DFT results

Formula & Symmetry & System & Method & Remark & Result & expt. \\
\hline
Si$_2$GeSn & Fmm2, no. 42 & at 1 GPa & DFT-LDA & - & volume per atom 24.4 Å³ per atom & - \\
MgCdHgSe$_3$ & Cm, no. 8 & - & DFT (PBEsol) & - & conduction-band effective mass 0.07 mₑ & - \\
LaMnNbO$_6$ & P312, no. 149 & - & PET-OMat-S (machine-learned potential) & - & lowest optical phonon frequency at Γ (imaginary shown as negative) 69.27 cm⁻¹ & - \\
AgCu$_2$Br$_4$ & I-4, no. 82 & - & r2SCAN meta-GGA & - & ΔE$_f$ -0.52 eV/atom & - \\
NiCu$_2$ & C2/m, no. 12 & on the lattice of PtCu2 & r2SCAN meta-GGA & - & average nearest-neighbor distance 2.580 angstrom; average Ni-site bond length (12 nearest neighbors) 2.626 angstrom & - \\
YLuRu4Ge2Si2 & Amm2 & - & r2SCAN meta-GGA & - & mean interatomic distance between lutetium and its 18 nearest neighbouring atoms 3.239 angstrom & - \\
Ir$_3$Zn & P-6m2, no. 187 & on the lattice of Co3Zn & r2SCAN meta-GGA & without LO-TO splitting & ω$_{max}$(Γ) 385 cm⁻¹ & - \\
MgCu2SiS4 & Pmn21 & - & PET-OMat-S (machine-learned potential) & - & ΔE$_f$ -0.71 eV/atom & - \\
Mg₃SSeTe & Imm2, No. 44 & - & DFT (PBEsol) & - & volume per atom 27.0 Å³ per atom & - \\
Sc$_2$SnP & Cmcm, no. 63 & - & PET-OMat-S (machine-learned potential) & - & ΔE$_f$ -1.00 eV/atom & - \\
TaNb5N3 & Cm & - & HSE06 hybrid DFT & - & theoretical band gap 0.00 eV & - \\
cadmium selenide & Fm-3m, no. 225 & at 2 GPa & vdW-DF3-opt1 & - & DOS within ~0.2 eV of E$_F$ 0.323 states/eV per atom; mean magnitude of the group velocity on the Fermi surface 4.321 10⁵ m/s & - \\
ZrRuNiMg & F-43m & on the lattice of ZrRuNiIn & DFT (PBEsol) & - & magnetic moment per atom 0.00 μ_B/atom & - \\
Ca$_8$SnGeP$_2$ & I4/mmm, no. 139 & - & MACE-MPA-0 (machine-learned potential) & - & ΔE$_f$ -0.75 eV/atom & - \\
GaAlBP$_3$ & P3m1, no. 156 & - & DFT (PBEsol) & - & lowest optical phonon frequency at Γ (imaginary shown as negative) 80.16 cm⁻¹ & - \\
Ga$_2$AlP$_3$ & C222$_1$, no. 20 & - & r2SCAN meta-GGA & - & ΔE$_f$ -0.60 eV/atom & - \\
Cu$_2$HgSnS$_2$Se$_2$ & Fmm2, no. 42 & - & HISS & - & theoretical band gap 1.11 eV & - \\
Ga$_3$AlN$_4$ & R3m, no. 160 & -0.8% uniaxial strain along [11-20] & r2SCAN+rVV10 & - & theoretical direct band gap 2.601 eV & Ga3AlN4 (alloy, P63mc): band gap 3.95 eV (film, 106 nm, 300 K, spectroscopic ellipsometry) \\
Sr$_2$AgSb & R-3m, no. 166 & - & r2SCAN meta-GGA & doubtful: the gap is so narrow that the bands may be inverted & conduction-band effective mass 0.16 mₑ & - \\
CuAu$_5$ & Cmmm, no. 65 & - & DFT (PBEsol) & - & theoretical band gap 0.00 eV & - \\
H4 Na4 S1 Se2 Te1 & Cm & - & r2SCAN+D3(BJ)-ATM+SOC & - & volume per atom 19.6 Å³ per atom & - \\
Li$_2$CdSiSe$_2$STe & Cm, no. 8 & - & DD-r2SCANH & - & theoretical band gap 3.08 eV & - \\
BaIn$_2$TeSe$_3$ & C2, no. 5 & - & r2SCAN meta-GGA & - & volume per atom 33.6 Å³ per atom & - \\
Ca$_4$Pt & Pm-3m, no. 221 & - & DFT-LDA & - & DOS within ~0.2 eV of E$_F$ 0.667 states/eV per atom & - \\
antiperovskite tetramanganese nitride & - & +0.5% uniaxial strain along [001] & HSE06 hybrid DFT & without LO-TO splitting & ω$_{max}$(Γ) 558 cm⁻¹ & - \\
Cu$_2$ZnZrSe$_4$ & I-42m, no. 121 & - & optB88-vdW & doubtful & hole effective mass (harmonic mean over directions) 1.874 mₑ & - \\
NbW$_3$S$_8$ & R-3m, no. 166 & - & GFN1-xTB (tight binding) & doubtful: the cell and its end members may not have kept one structure & mixing energy relative to NbS$_2$ and WS$_2$ in the R-3m structure -33.13 meV/atom & - \\
In3BSb4 & I-42m & - & PBE0-1/3 & - & volume per atom 29.3 Å³ per atom & - \\
LuCuO$_2$ & R-3m, no. 166 & - & r2SCAN meta-GGA & - & ΔE$_f$ -2.58 eV/atom & - \\
double perovskite LiLa$_2$NbO$_6$ & - & +4.5% shear strain between [001] and [010] & HSE06 hybrid DFT & - & theoretical band gap 5.08 eV & - \\
Cd$_2$HgZnSe$_2$S$_2$ & Pmm2, no. 25 & - & r2SCAN meta-GGA & - & conduction-band effective mass 0.10 mₑ & - \\
TiNb$_2$Sn & P4$_2$/mmc, no. 131 & - & MACE-MPA-0 (machine-learned potential) & doubtful: the cell is unstable against strain in DFT & K$_0$ 138 GPa & - \\